## KBaScGe2O7 (P-1)
r2SCAN meta-GGA results
atomic volume: 14.4 Å^3/atom

## ScNiSi (Pnma)
r2SCAN meta-GGA results
atomic volume: 14.7 Å^3/atom
experiment: volume = 14.81 Å³/atom (diffraction)

## IrPtGe (Pnma)
r2SCAN meta-GGA results
atomic volume: 16.0 Å^3/atom

## Ca2BiF (P21/c)
r²SCAN+rVV10 results
atomic volume: 25.9 Å^3/atom

## NaHS (sodium hydrogen sulfide) (P21/m)
r²SCAN+rVV10 results
atomic volume: 16.6 Å^3/atom

## sulvanite-type copper tantalum telluride
r²SCAN+rVV10 results
atomic volume: 25.7 Å^3/atom

## Pd2ZrAl (R-3m)
r2SCAN meta-GGA results
atomic volume: 16.9 Å^3/atom

## Ba2Si (Pnma)
r²SCAN+rVV10 results
atomic volume: 37.8 Å^3/atom

## CoAl3O6 (P2)
r2SCAN meta-GGA results
atomic volume: 8.5 Å^3/atom

## Ca(OH)I (Pnma)
r²SCAN+rVV10 results
atomic volume: 20.5 Å^3/atom

## Nd4CdS5F4 (P4/nmm)
r²SCANh results
atomic volume: 18.3 Å^3/atom

## BaIrIn (P4/nmm)
GGA-PBE results
atomic volume: 30.0 Å^3/atom

## CsGaF4 (P4/mmm)
r2SCAN meta-GGA results
atomic volume: 16.2 Å^3/atom

## NaBaRhSi (P4/nmm)
r²SCAN+rVV10 results
atomic volume: 30.2 Å^3/atom

## YCuPb (P63mc)
r2SCAN meta-GGA results
atomic volume: 22.4 Å^3/atom

## BiInGeO6 (P312)
r²SCAN+rVV10 results
atomic volume: 11.8 Å^3/atom

## rocksalt cerium nitride
r²SCAN+rVV10 results
atomic volume: 16.2 Å^3/atom
experiment: volume = 15.73 Å³/atom (diffraction)

## BaScPb (I4/mmm)
r²SCAN+rVV10 results
atomic volume: 34.6 Å^3/atom

## BaPtTl (P4/nmm)
r2SCAN meta-GGA results
atomic volume: 29.1 Å^3/atom

## BaAg2GeS4 (I-42m)
r²SCAN+rVV10 results
atomic volume: 23.2 Å^3/atom
experiment: volume = 23.36 Å³/atom (diffraction)

## MgGeBr4 (R-3m)
rev-vdW-DF2 results
atomic volume: 28.1 Å^3/atom

## CsCl-type GdCu
r2SCAN meta-GGA results
atomic volume: 21.2 Å^3/atom
experiment: volume = 21.47 Å³/atom (diffraction)

## KIr2BeB (I4mm)
r2SCAN meta-GGA results
atomic volume: 18.7 Å^3/atom

## Na8AuSc7O16 (C2/m)
r2SCAN meta-GGA results
atomic volume: 11.9 Å^3/atom

## NdNiBN (P4/nmm)
r2SCAN meta-GGA results
atomic volume: 12.4 Å^3/atom

## BaSrHf2O6 (I-42m)
r2SCAN meta-GGA results
atomic volume: 14.1 Å^3/atom

## LaInS2 (R-3m)
r²SCAN+rVV10 results
atomic volume: 28.5 Å^3/atom

## cubic perovskite YPd3B
r²SCAN+rVV10 results
atomic volume: 15.6 Å^3/atom

## Nd3CuAl5 (P2/m)
r2SCAN meta-GGA results
atomic volume: 22.6 Å^3/atom

## NaTmF4 (I41/amd)
r2SCAN meta-GGA results
atomic volume: 12.5 Å^3/atom

## Mn3Fe6Ga3Ge2 (P-6m2)
r2SCAN meta-GGA results
atomic volume: 13.9 Å^3/atom

## TlSbO2 (P2/c)
r²SCAN+rVV10 results
atomic volume: 19.6 Å^3/atom